First-principles data

| formula | symmetry | system | method | remark | result | experiment |
|---|---|---|---|---|---|---|
| Na3H6AsO7 | R3 | - | MACE-MPA-0 (machine-learned potential) | - | stiffness matrix element C44 22.07 GPa; Poisson's ratio from the Hill-averaged bulk and shear moduli 0.283; polycrystalline P-wave velocity 5.197 km/s; transverse sound velocity v_t of the polycrystalline aggregate 2.858 km/s; Debye temperature from elastic constants 439.9 K | - |
| NbSi4C5 | P3m1, No. 156 | - | PET-MAD-S 1.6 (machine-learned potential) | doubtful: the cell is unstable against strain in DFT | bulk modulus B_0 205 GPa | - |
| ScTiTaO6 | P42nm, No. 102 | with the lattice vectors of AlTiTaO6 | PBEsol+U | - | direction-averaged hole mass m_h (harmonic mean) 1.861 m_0 | - |
| HfSiC2 | P63mc, No. 186 | - | DFT (r2SCAN) | doubtful | unit cell dimension c 11.11 Å | - |
| TiSnSi8C10 | R3m, No. 160 | - | DFT (PBEsol) | - | stiffness matrix element C44 65.77 GPa | - |
| SnGe4S2Se3 | R3m, No. 160 | biaxially strained by -1% in the (10-10) plane | DFT (LDA) | - | a-axis length 3.927 Å; unit cell dimension c 48.22 Å; D_calc 5.575 g/cm³; ⟨d_NN⟩ 2.613 Å; minimum first-shell distance around Sn 2.710 Å; longest Sn bond length in the first coordination shell 2.865 Å | - |
| Cu2HgHfS4 | I-42m, No. 121 | - | DFT (LDA) | doubtful | direction-averaged hole mass m_h (harmonic mean) 1.037 m_0 | - |
| beta′-AgZn | Pm-3m, No. 221 | - | DFT (PBEsol) | - | mean atomic volume 15 Å³/atom | volume 15.72 Å³/atom (diffraction) |
| α-MoO3 | Pnma | - | DFT (LDA) | - | direction-averaged hole mass m_h (harmonic mean) 1.569 m_0 | - |
| RuFeBr6 | - | atomically thin sheet, strained -0.8% along both in-plane axes | hybrid DFT (HSE06) | doubtful: this k-mesh is coarse for a metal | work function 6.0 eV | - |
| TiTaNbCo9 | P4mm, No. 99 | - | DFT (PBE) | - | DOS within ~0.4 eV of E_F 1.100 states/eV per atom | - |
| WMo3N4 | Fmm2, No. 42 | uniaxial strain ∥ [010]: +0.8% | DFT (PBEsol) | - | DOS within ~0.2 eV of E_F 0.554 states/eV per atom; E_strain 1.052 meV atom⁻¹; uniaxial stress σ (positive in tension) 4.234 GPa | - |
| CdAl4 | R-3m, No. 166 | - | DFT (PBEsol) | - | mean atomic volume 17 Å³/atom | - |
| SnGeSe4 | P21/c, No. 14 | - | PET-OMat-S (machine-learned potential) | - | bulk modulus B_0 35 GPa | - |
| In5N2P3 | Cm, No. 8 | biaxially strained by -3% in the (11-20) plane | DFT (r2SCAN) | - | mean atomic volume 21 Å³/atom | - |
| NiNbSe4 | - | atomically thin sheet | DFT (PBEsol) | - | DOS within ~0.2 eV of E_F 0.386 states/eV per atom | - |
| GeSi6 | R3m, No. 160 | under biaxial strain of +2% in the (0001) plane, other dimensions fixed | MACE-MPA-0 (machine-learned potential) | - | E_strain 10.34 meV atom⁻¹; average in-plane stress (σ_xx + σ_yy)/2 (tensile > 0) 3.801 GPa | - |
| LaB6 | Pm-3m | at 4 GPa | DFT (LDA) | - | lowest optical-branch frequency at the BZ center (negative for an imaginary mode) 198.9 1/cm | - |
| fergusonite lanthanum orthoniobate | - | biaxially strained by +0.5% in the (010) plane | DFT (PBEsol) | - | longest Nb bond length in the first coordination shell 1.928 Å; strain component in the direction normal to (010) -0.445 % | - |
| CuGe2TiO5 | P3m1, No. 156 | - | r²SCAN+rVV10 | doubtful | DOS within ~0.2 eV of E_F 0.209 states/eV per atom | - |
| InGaAs2 | R-3m, No. 166 | - | PET-OMAD-S (machine-learned potential) | - | ΔH_f -0.1 eV/atom | - |
| Sn2Ge3Si3 | Cm, No. 8 | - | hybrid DFT (HSE06) | - | theoretical energy gap 0.8 eV | - |
| AlB3N2P2 | P-6m2, No. 187 | - | rev-vdW-DF2 | - | mean atomic volume 13 Å³/atom | - |
| BaSrTi2O6 (BST 50/50) | P4/mmm, No. 123 | biaxially strained by +1.5% in the (100) plane | DFT (PBEsol) | - | unit cell dimension c 7.987 Å; D_calc 5.561 g/cm³; ⟨d_NN⟩ 2.132 Å; minimum first-shell distance around O 1.950 Å; longest O bond length in the first coordination shell 2.039 Å; strain component in the direction normal to (100) -0.949 % | - |
| Zr3HfO8 | P-4m2, No. 115 | biaxially strained by +2.25% in the (001) plane | DFT (PBEsol) | - | E_strain 18.72 meV atom⁻¹; average in-plane stress (σ_xx + σ_yy)/2 (tensile > 0) 12.11 GPa | - |
| monoclinic indium(II) selenide | - | - | DFT (LDA) | - | mean atomic volume 25 Å³/atom | - |
| dyscrasite (Ag3Sb) | Pmm2, No. 25 | - | PBEsol+SOC | - | DOS within ~0.2 eV of E_F 0.292 states/eV per atom; mean Fermi velocity ⟨v_F⟩ 9.046 10⁵ m/s | - |
| InAlPSb | P3m1, No. 156 | with the lattice vectors of GaAlPSb | optB86b-vdW | - | DOS within ~0.2 eV of E_F 0.138 states/eV per atom | - |
| Fe2N (diiron nitride) | P-31m, No. 162 | - | DFT (PBEsol) | - | mean atomic volume 9 Å³/atom | volume 9.75 Å³/atom (diffraction) |
| MgHfO3 (magnesium hafnate) | P4mm, No. 99 | - | GW (G0W0 from PBE) | - | theoretical direct gap E_g,dir 3.638 eV | - |
| InSn | Pm-3m | - | revPBE | doubtful: it includes the strain energy of another functional's geometry | ΔH_f 0.1 eV/atom | - |
| CrTiCN | R3m, No. 160 | - | revPBE | not the ground state | net magnetic moment μ 0.5 μB per atom | - |